L12 Ni3Si: theory against experiment

Lattice constant a. Calculations give 3.465 Å with r2SCAN meta-GGA, 3.415 Å with HSE06+D3, 3.428 Å with DFT-LDA, 3.472 Å with vdW-DF-cx, 3.462 Å with HSE06 hybrid DFT, 3.459 Å with PBE0, 3.446 Å with revPBE+D3, 3.455 Å with r2SCAN+rVV10, 3.461 Å with GGA-PBEsol, 3.487 Å with vdW-DF3-opt2, 3.511 Å with B3LYP, 3.563 Å with BLYP, 3.506 Å with GGA-PBE and 3.454 Å with revTPSS. Experiment gives 3.507 Å (Cu3Au type) and 3.5 Å (L1_2).

Young's modulus. Calculations give 198 GPa with vdW-DF2, 305 GPa with MS2, 318.7 GPa with DFT-LDA, 275 GPa with vdW-DF3-opt2, 261.1 GPa with PW91, 295 GPa with PBE0, 270.4 GPa with GGA-PBE, 273 GPa with rev-vdW-DF2, 303.9 GPa with GGA-PBEsol, 303 GPa with r2SCAN meta-GGA, 285.6 GPa with vdW-DF-C09, 311 GPa with r2SCAN+rVV10, 312 GPa with r2SCAN+D4 and 258 GPa with BEEF-vdW. In the lab it is 139.3 GPa.

Thermal expansion at 300 K. Calculations give 11.1 10⁻⁶/K with r2SCAN, quasi-harmonic to first order, 10.28 10⁻⁶/K with PET-OMAD-S (machine-learned potential), 11.1 10⁻⁶/K with r2SCAN meta-GGA and 10.7 10⁻⁶/K with GGA-PBEsol. In the lab it is 9 10⁻⁶/K (300 K).

Resistivity at 300 K. Calculations give 35.72 μΩ cm with GGA-PBEsol and 36.36 μΩ cm with r2SCAN meta-GGA. Experiment gives 93 μΩ cm (293 K) and 80 μΩ cm (295 K, lower end of the range 80–90 quoted in a review's table).

Density. Calculations give 7.87 g/cm³ with GGA-PBE, 8.15 g/cm³ with r2SCAN meta-GGA, 8.177 g/cm³ with GGA-PBEsol, 7.76 g/cm³ with BEEF-vdW and 8.22 g/cm³ with r2SCAN+rVV10. In the lab it is 7.857 g/cm³ (X-ray), 7.87 g/cm³ (cubic, calculated from X-ray lattice constants), 7.9 g/cm³ (cubic) and 7.905 g/cm³ (Cu3Au type).

Band gap. Calculations give 0.00 eV with rev-vdW-DF2, 0.00 eV with GGA-PBE, 0.00 eV with r2SCAN+SOC, 0.00 eV with AM05, 0.00 eV with GGA-PBEsol, 0.00 eV with vdW-DF-C09, 0.00 eV with TM, 0.00 eV with RPBE, 0.00 eV with PW91, 0.00 eV with WC, 0.00 eV with MS2, 0.00 eV with revTPSS, 0.00 eV with DFT-LDA and 0.00 eV with r2SCAN meta-GGA. In the lab it is 0 eV (metallic, no gap).